Within r2SCAN meta-GGA, SiO$_{2}$ [C2, No. 5] is found to have an electron band mass of 0.58 mₑ. Experiment gives SiO2 (amorphous) an electron mass of 0.5 m_e (film, tunnelling effective mass, thermally grown thin oxide, Fowler-Nordheim tunnelling).
Ge2SSe [Amm2] was studied in rev-vdW-DF2, where its minimum optical phonon frequency ω$_{min}$ at the Γ point (imaginary modes negative) equals -123.2 cm-1.
Ta$_{4}$S$_{3}$Se$_{5}$ [Pm, No. 6] (+0.5% biaxial strain in the (001) plane) was studied in optB88-vdW, where its computed energy band gap equals 0.00 eV.
Zr$_{3}$Si$_{3}$N$_{8}$ [P$\bar{6}$, No. 174] was studied in PET-OMat-S (machine-learned potential), where its K$_{0}$ equals 130 GPa.
Within GGA-PBEsol, TaScO$_{4}$ [P$\bar{4}$m2, No. 115] is found to have a computed E$_{g}$^dir of 2.813 eV.
Within PBE+D3(BJ), InLiBr$_{4}$ [P3m1, No. 156] is found to have a density of 4.799 g/cc, a mean NN distance of 2.762 angstrom, a length of lattice vector a of 4.014 angstrom, a cell parameter along the c axis of 10.94 angstrom and a mean Li-site bond distance (CN = 6) of 2.719 angstrom.
Pt$_{2}$Te$_{2}$SeS [P3m1, No. 156] was studied in PBE+D3(BJ), where its formation enthalpy equals -0.38 eV per atom.
PbNiCu$_{2}$S$_{4}$ [I$\bar{4}$, No. 82] (-0.8% uniaxial strain along [001]) was studied in DFT-LDA, where its density of states N(E) averaged over approximately E$_{F}$ ± 0.2 eV equals 0.652 states/eV per atom.
Within GGA-PBE, Ti$_{3}$ZrO$_{8}$ [Cm, No. 8] (-1% biaxial strain in the (100) plane) is found to have a computed energy band gap of 2.93 eV.
fcc Fe [Fm-3m] was studied in GGA-PBE (remark: not the ground state; doubtful), where its density equals 8.812 g/cc. In experiments on Fe (Fm-3m), the density is 7.65 g/cm³ (γ, fcc, high-temperature phase).
Within GGA-PBE, Fe$_{2}$KS$_{6}$ [Fd$\bar{3}$m, No. 227] (at 8 GPa) (remark: not the ground state) is found to have a computed energy band gap of 0.00 eV.
A freestanding sheet of CrBr$_{3}$ was studied in DFT-LDA, where its electron affinity χ equals 5.08 eV.
BaSrTi2O6 [Fm-3m] (+1.5% biaxial strain in the (110) plane, other dimensions held) was studied in WC, where its computed E$_{g}$^dir equals 1.599 eV. Measurements on BaSrTi2O6 (alloy, Pm-3m) find a smallest direct gap of 3.96 eV (film, optical transmittance).
Within PBE+U, Al$_{2}$In$_{3}$Mn$_{4}$O$_{14}$ [P321, No. 150] is found to have a magnetic moment per atom of 0.65 μ_B/atom.
Within HSEsol, AlGaSc$_{2}$O$_{6}$ [R3, No. 146] is found to have a computed E$_{g}$^dir of 6.148 eV.
Ga$_{2}$Zr$_{3}$ [P4/mbm, No. 127] was studied in PET-OMat-S (machine-learned potential), where its formation enthalpy equals -0.55 eV per atom.
Within PET-OMat-S (machine-learned potential), a sheet of InSbSeTe2 (remark: without LO-TO splitting) is found to have a highest Γ-point phonon frequency of 178 cm-1.
SnSiO$_{4}$ [I4$_{1}$md, No. 109] was studied in GGA-PBE, where its computed E$_{g}$^dir equals 2.114 eV.
Within optB88-vdW, Al$_{3}$InN$_{4}$ [Cm, No. 8] (+1.5% uniaxial strain along [010]) is found to have a computed energy band gap of 2.41 eV.
A freestanding sheet of SnO (-1.5% uniaxial strain along a shortest lattice vector) was studied in MS2, where its electron affinity χ equals 2.58 eV.
Heusler SnFe$_{2}$Ti [Fm$\bar{3}$m, No. 225] (+1% biaxial strain in the (001) plane) was studied in GGA-PBE, where its strain-induced change in total energy equals 2.939 meV/atom and its average of the two in-plane principal stresses (tension taken as positive) equals 3.549 GPa.
Within GGA-PBEsol, BiSbO$_{4}$ [Cmmm, No. 65] (+1.6% biaxial strain in the (001) plane, other dimensions held) is found to have a total (electronic + ionic) dielectric constant of 24.6. In experiments on unstrained BiSbO4 (C2/c), the static permittivity is 19.3 (powder, microwave dielectric measurement).
Cu$_{2}$ClBr [P3m1, No. 156] was studied in HSE06 hybrid DFT, where its computed E$_{g}$^dir equals 2.178 eV.
NiTiLa$_{2}$O$_{6}$ [Fm$\bar{3}$m, No. 225] was studied in DFT-LDA, where its largest local spin magnetic moment μ$_{spin}$ equals 1.498 Bohr magnetons. As measured, NiTiLa2O6 (P21/c) has an ordered moment of 2.05 μB (for Ni, 1.5 K, neutron powder diffraction).